First-principles data

Within vdW-DF-cx, hafnium tantalum niobium carbide (Hf2TaNb2C5) (C2/m) (applied [100]–[010] shear of +2.25%) is found to have a DOS near EF (about ±0.2 eV) of 0.316 states/eV per atom.
Within PET-OMat-S (machine-learned potential), iridium thallium silicide (Ir2TlSi2) (P-3m1) is found to have a lowest zone-center optical phonon frequency (negative if imaginary) of -37.25 cm-1.
Within DFT (LDA), nickel(II) chromate (Cmcm) ((001) biaxial strain, ε = +1.6%) is found to have a longest Ni bond length in the first coordination shell of 1.975 Å and a (001) out-of-plane strain of -1.427 %.
intermetallic Na2Ga (I4/mcm) was studied in DFT (PBE), where its enthalpy of formation equals 0.0 eV atom⁻¹.
stannous oxide (Pmn21) ((010) biaxial strain, ε = +0.5%) was studied in PBE+D3(BJ)+SOC (remark: doubtful: it relaxed to a cell whose proportions differ from the given one's by over 8%), where its atomic volume equals 18 A^3/atom. In experiments on unstrained SnO (P4/nmm), the volume is 17.48 Å³/atom (diffraction).
Within DFT (PBE), calcium indium carbide (CaIn2C2) (P2/m) (lattice parameters set to CaGa2C2 values) is found to have a DOS near EF (about ±0.2 eV) of 0.335 states/eV per atom.
Ba3TaTi2O9 (P4/mmm) (-3% uniaxial strain along [100]) was studied in DFT (PBE), where its largest on-site spin moment equals 0.172 Bohr magnetons, its strain-induced change in total energy equals 10.75 meV per atom and its tension-positive uniaxial stress equals -8.628 GPa.
potassium tantalum vanadium oxide (K2TaVO6) (Fm-3m) was studied in PET-OMAD-S (machine-learned potential), where its longitudinal acoustic velocity (polycrystalline average) equals 7.747 km/s, its speed of sound (shear waves, polycrystal) equals 4.562 km/s and its ΘD (elastic) equals 663.4 K.
CSiO4 (P63) was studied in HSE06@PBE, where its calculated energy band gap equals 8.0 eV.
SnSb2O6 (R3) (R3 order with 45% unlike pairs) was studied in DFT (r2SCAN), where its enthalpy of formation equals -1.3 eV atom⁻¹.
willemite-II Si3N4 (I-43d) was studied in vdW-DF, where its calculated Eg (direct) equals 4.291 eV. Experiment gives Si3N4 (c (cubic), Fd-3m) a band gap of 4.8 eV.
intermetallic Cu3Zn2 (R-3m) was studied in PET-MAD-S 1.6 (machine-learned potential), where its elastic modulus C44 equals 10.09 GPa, its Poisson's ratio νH in the Hill approximation equals 0.404, its longitudinal acoustic velocity (polycrystalline average) equals 4.043 km/s, its speed of sound (shear waves, polycrystal) equals 1.621 km/s and its ΘD (elastic) equals 235.9 K.
Within DFT (PBE), intermetallic W3Ag (P2/m) ((001) biaxial strain, ε = -0.5%) is found to have a longest Ag bond length in the first coordination shell of 3.288 Å and a (001) out-of-plane strain of 0.655 %.
sodium bismuth disulfide (R-3m) ((0001) biaxial strain, ε = -1.6%) was studied in HSE06@PBE, where its calculated energy band gap equals 2.2 eV. As measured, NaBiS2 (alloy, Fm-3m) has a band gap of 1.4 eV (nanostructure, optical absorption).
magnesium mercury sulfide (MgHgS2) (P-4m2) (ε_biax = -3.6% in the (001) plane, all other strains zero) was studied in GW (G0W0@PBE), where its calculated Eg (direct) equals 2.199 eV.
Within DFT (LDA), intermetallic NbMo3 (Cmmm) (+2% [010] uniaxial strain) is found to have a DOS near EF (about ±0.2 eV) of 0.520 states/eV per atom and an average electron speed at the Fermi level of 7.075 10⁵ m/s.
sodium iron fluoride (NaFe2F7) (Cmmm) was studied in PBE+U, where its net spin moment equals 0.0 μB per atom.
Within DFT (PBEsol), tungsten molybdenum oxide (WMoO6) (P21) ((001) biaxial strain, ε = +2.4%) is found to have an atomic volume of 14 A^3/atom.
indium lead silicide (InPbSi) (P63/mmc) (external pressure of 1 GPa) was studied in DFT (PBEsol), where its atomic volume equals 23 A^3/atom.
PbZrO2Se (P4/mmm) (external pressure of 10 GPa) was studied in DFT (PBE) (remark: doubtful: the cell may not be fully relaxed), where its directional harmonic mean hole mass ⟨1/mh*⟩⁻¹ equals 0.161 m_e.
Within DFT (LDA), L12 TiZn3 is found to have a DOS near EF (about ±0.2 eV) of 0.734 states/eV per atom, an average electron speed at the Fermi level of 3.648 10⁵ m/s, an isotropic shear modulus μ (Hill approximation) of 59.84 GPa, a VRH-averaged elastic modulus E of 155.6 GPa, an elastic modulus C11 of 165.6 GPa and an elastic modulus C12 of 112.0 GPa.
Within DFT (PBEsol), intermetallic CoPdNi2 (I-4m2) is found to have a free-carrier plasma energy in the c direction of 5.771 eV, an orientation-averaged ρλ product of 6.123 10⁻¹⁶ Ω m², a resistivity–mean free path product in the basal plane of 5.701 10⁻¹⁶ Ω m² and a c-axis resistivity–mean free path product of 7.189 10⁻¹⁶ Ω m².
TaNbV2O10 (Pm) (+1% biaxial strain in the (100) plane) was studied in WC, where its directional harmonic mean hole mass ⟨1/mh*⟩⁻¹ equals 4.000 m_e.
SnBi2S2Te2 (I-4m2) was studied in PET-MAD-S 1.6 (machine-learned potential), where its atomic volume equals 30 A^3/atom.